DFT results

[GGA-PBEsol] B1 lithium fluoride, [001] axis strained by +1.6%, remaining dimensions unchanged: static dielectric constant ε0 = 10.0; vs lab value: unstrained LiF (Fm-3m): static permittivity = 9.2 (bulk value)
[GGA-PBEsol] GaAl2N3 (space group No. 156), (11-20) in-plane biaxial strain of +2%, no out-of-plane cell relaxation: static dielectric constant ε0 = 9.5
[GGA-PBEsol] zirconium titanate (space group No. 141): static dielectric constant ε0 = 22.1; vs lab value: ZrTiO4 (disordered (high-temperature form), Pbcn): static permittivity = 42.4 (ceramic, at 8.3 GHz, 94% dense, quenched, cation-disordered)
[GGA-PBEsol] Zn2SSe (space group P3m1), +4.5% biaxial strain in the (0001) plane (remark: doubtful): static dielectric constant ε0 = 10.9
[PBE+D3(BJ)] WMoTe4 (space group No. 8), P = 4 GPa (remark: doubtful): static dielectric constant ε0 = 20.7
[GGA-PBE] CaCdF4 (space group No. 123): static dielectric constant ε0 = 8.8
[DFT-LDA] fluorite calcium difluoride, -0.5% isotropic strain within the (111) plane: static dielectric constant ε0 = 7.2; vs lab value: unstrained CaF2 (Fm-3m): static permittivity = 6.76 (at 100 kHz)
[GGA-PBE] MgO (space group Fm-3m), -0.8% biaxial strain in the (111) plane: static dielectric constant ε0 = 10.2; vs lab value: unstrained MgO (Fm-3m): static permittivity = 9.65 (298 K, dielectric measurement)
[DFT-LDA] In2GaAl3N6 (space group No. 156): static dielectric constant ε0 = 28.8
[GGA-PBE] hafnium(IV) silicate (space group No. 216), -1.5% isotropic strain within the (001) plane: static dielectric constant ε0 = 3.9; vs lab value: unstrained HfSiO4 (amorphous): static permittivity = 15
[GGA-PBEsol] Mg2ZnO3 (space group No. 71): static dielectric constant ε0 = 13.7
[r²SCAN] NaMgAs (space group No. 129), -1.5% [100] uniaxial strain: static dielectric constant ε0 = 15.1
[GGA-PBEsol] B1 lithium chloride: static dielectric constant ε0 = 11.5; vs lab value: static permittivity = 12.08 (NaCl structure, 350 K)
[PBE+D3(BJ)] Al2SeS (space group No. 187), -3.6% isotropic strain within the (0001) plane: static dielectric constant ε0 = 8.5
[GGA-PBE] BeZnS2 (space group No. 156): static dielectric constant ε0 = 8.3
[GGA-PBE] GaScInN3 (space group No. 156): static dielectric constant ε0 = 56.1
[GGA-PBEsol] HfGe2Si3N8 (space group Pm): static dielectric constant ε0 = 11.5
[GGA-PBE] h-ScN (space group P63/mmc) (remark: doubtful): static dielectric constant ε0 = 32.8; vs lab value: ScN (Fm-3m): static permittivity = 29.5 (film, spectroscopic ellipsometry)
[r²SCAN] InGa3AlP5 (space group No. 160), +1.5% isotropic strain within the (0001) plane: static dielectric constant ε0 = 11.6
[GGA-PBEsol] Mg2C (space group Fm-3m): static dielectric constant ε0 = 16.6
[DFT-LDA] wurtzite aluminium arsenide (space group No. 186), -0.75% [1-100] uniaxial strain: static dielectric constant ε0 = 11.4; vs lab value: unstrained AlAs (zincblende, F-43m): static permittivity = 10 (low frequency)
[RPBE+D4] wurtzite aluminium nitride, shear strain of +1.2% between the [0001] and [1-100] directions: static dielectric constant ε0 = 8.4; vs lab value: unstrained AlN (hexagonal, P63mc): static permittivity = 8.5
[GGA-PBE] HfSn3O8 (space group P2): static dielectric constant ε0 = 14.9
[GGA-PBEsol] Sr2BiTaO6 (space group No. 148): static dielectric constant ε0 = 122.2